DFT results

Ti₃Ge in #63 was studied in r²SCAN, where its average DOS within approximately ±0.4 eV of the Fermi level equals 0.870 states/eV per atom.
Within GGA-PBEsol, Li₂MnBr₄ in #65 is found to have an E_form of -1.3 eV/atom.
Within r²SCAN, Ta₂Nb₂FePt in #67 (1/1 superlattice) is found to have an average DOS within approximately ±0.4 eV of the Fermi level of 0.903 states/eV per atom.
tetragonal Pt₂Si was studied in r²SCAN, where its transverse elastic wave velocity in the polycrystal equals 2.161 km s⁻¹ and its θD from the mean sound velocity equals 290.8 K.
FePtMn2Co2Ni2 in Amm2 (1 + 1 superlattice) was studied in PBEsol+DMFT, where its computed energy band gap equals 0.0 eV.
Within r2SCAN-L, MoP in #194 is found to have a cell volume per atom of 15 Å³ per atom. Measurements on MoP (P-6m2) find a volume of 14.35 Å³/atom (diffraction).
CdCN₂ in #166 was studied in BEEF-vdW, where its cell volume per atom equals 14 Å³ per atom. Measurements on CdCN2 (R-3m) find a volume of 13.10 Å³/atom (diffraction).
AgGaSe2 in P-4m2 was studied in LDA, where its bulk modulus equals 67 GPa. In experiments on AgGaSe2 (chalcopyrite, I-42d), the bulk modulus is 54.8 GPa.
LaSc₃As₂P₂ in #35 (2/2 superlattice) was studied in GGA-PBEsol (remark: doubtful: differences from other cells or methods may come from unequal k-meshes, smearings or other settings), where its average DOS within approximately ±0.4 eV of the Fermi level equals 0.163 states/eV per atom.
ZrAuGa in #194 was studied in r²SCAN, where its computed energy band gap equals 0.0 eV.
Within r²SCAN, Cu2SnBi in P-6m2 is found to have an E_form of 0.1 eV/atom.
Within PET-OMAD-S (machine-learned potential), HfZrGe₂Se₈ in #82 is found to have a C44 of 24.07 GPa, a largest normal-mode wavenumber at the simulation cell's Brillouin-zone center of 251.1 cm^-1, a Poisson's ratio (Voigt–Reuss–Hill average) of 0.338, an aggregate compressional wave velocity VP of 4.292 km s⁻¹, a transverse elastic wave velocity in the polycrystal of 2.122 km s⁻¹ and a θD from the mean sound velocity of 252.0 K.
Ti₂Cu₃ in #139 was studied in HSE (remark: doubtful), where its cell volume per atom equals 14 Å³ per atom. In the lab, Ti2Cu3 (I4/mmm) shows a volume of 13.77 Å³/atom (diffraction).
Ag₂Sb₂TeSe in #26 (1/1 superlattice) was studied in GGA-PBEsol, where its average DOS within approximately ±0.4 eV of the Fermi level equals 0.143 states/eV per atom.
VFe2NiPt in P2/m (1 + 1 superlattice) was studied in GGA-PBEsol (remark: doubtful), where its computed energy band gap equals 0.0 eV.
Within GGA-PBEsol, Ti₃Nb in #59 is found to have a cell volume per atom of 17 Å³ per atom.